1. Ir2NiCuAl4 (Cmmm, No. 65), +1.2% uniaxial strain along [010]: PBEsol volume 12.9 Å³/atom
2. BiP6 (C2/m, No. 12), +1.5% uniaxial strain along [001]: PBEsol volume 18.6 Å³/atom
3. SrLaNi2S6 (Fm-3m, No. 225): PBEsol energy of formation -0.98 eV/atom
4. Li3Cd (Fm-3m), on the lattice of Li3Pt: LDA lowest optical phonon at the zone centre (negative if imaginary) 294.0 cm⁻¹
5. CaZnFe4O8 (R3m, No. 160): SevenNet-0 (machine-learned potential) (remark: without LO-TO splitting) top optical phonon 634 cm-1
6. rock-salt MgS (Fm-3m): AM05 volume 17.4 Å³/atom; vs expt.: volume = 17.61 Å³/atom (diffraction)
7. Co2NiCu2 (P3m1, No. 156), +1.5% uniaxial strain along [0001]: WC density of states within about 0.2 eV of the Fermi level 0.841 states/eV per atom, spin polarisation near the Fermi level -60.07 %, largest spin moment on one atom 1.676 μB
8. beta-HfNCl, +0.8% biaxial strain in the (0001) plane: PET-OMAD-S+D3(BJ) (machine-learned potential) energy relative to the unstrained cell 1.810 meV/atom, mean in-plane stress, positive in tension 2.213 GPa
9. RuNbO4 (Cmmm, No. 65), +2.25% shear strain between [100] and [010]: r²SCAN density of states within about 0.2 eV of the Fermi level 0.376 states/eV per atom, spin polarisation near the Fermi level -68.56 %, largest spin moment on one atom 1.013 μB
10. InBC (P-6m2, No. 187): PBE density 6.103 g/cm³, mean distance to the nearest neighbour 2.047 Å, lattice constant a 2.851 Å, lattice constant c 5.321 Å, mean distance from the In site to its 18 nearest neighbours 3.036 Å
11. YTaO4 (P-4m2, No. 115): PBEsol lattice constant a 3.555 Å, lattice constant c 5.320 Å, density 8.247 g/cm³, mean distance to the nearest neighbour 2.097 Å, shortest distance from Ta to its first shell of neighbours 2.024 Å, longest distance from Ta to its first shell of neighbours 2.271 Å; vs expt.: YTaO4 (phase not stated): density = 7.5 g/cm³ (Nb-activated phosphor)
12. CoPdSi2 (P2_1/m, No. 11), +3.6% shear strain between [100] and [010]: SevenNet-l3i5 (machine-learned potential) energy relative to the unstrained cell 2.648 meV/atom, shear stress 1.751 GPa
13. Fe3SbO7 (R3m, No. 160): PBE density 4.505 g/cm³, mean distance to the nearest neighbour 1.906 Å, lattice constant a 8.435 Å, lattice constant c 7.202 Å, mean distance from the Sb site to its 4 nearest neighbours 1.899 Å
14. ZrNBr, sheet: LDA (remark: without LO-TO splitting) top optical phonon 663 cm-1
15. ZrNbTi2Si4 (Pmm2): revTPSS (remark: doubtful: it includes the strain energy of another functional's geometry) energy of formation -0.58 eV/atom
16. L10 NiFe (P4/mmm, No. 123), +1% uniaxial strain along [001]: PBEsol net moment 1.59 μB/atom; vs expt.: unstrained Fe0.5Ni0.5 (alloy, Fm-3m): saturation moment per atom = 1.65 μB (magnetisation)
17. TlFeGaF6 (P42nm): PBE+U energy of formation -2.56 eV/atom
18. HfZrO4 (Pban), +2% biaxial strain in the (100) plane: r²SCAN calculated band gap 4.75 eV
19. ZrGeO4 (I-4m2), at 2 GPa: PBEsol calculated smallest direct gap 3.480 eV
20. In3AlN4 (Pm): PBE (remark: doubtful: the gap is so narrow that the bands may be inverted) mean electron mass 0.06 m_e
21. Cd4Zn2Se3Te3 (Cm, No. 8), -3.6% uniaxial strain along [010], other dimensions held: PBE mean distance to the nearest neighbour 2.599 Å, shortest distance from Zn to its first shell of neighbours 2.455 Å, longest distance from Zn to its first shell of neighbours 2.661 Å
22. Pb3Hf2SnO9 (P4/mmm, No. 123), at 3 GPa: HSE06 calculated smallest direct gap 3.623 eV
23. Nd2CoO4 (Fmmm, No. 69): PBEsol (remark: not the ground state) volume 12.1 Å³/atom
24. CuPt-ordered GaAlAs2, -2.25% uniaxial strain along [0001], other dimensions held: LDA lowest optical phonon at the zone centre (negative if imaginary) 59.68 cm⁻¹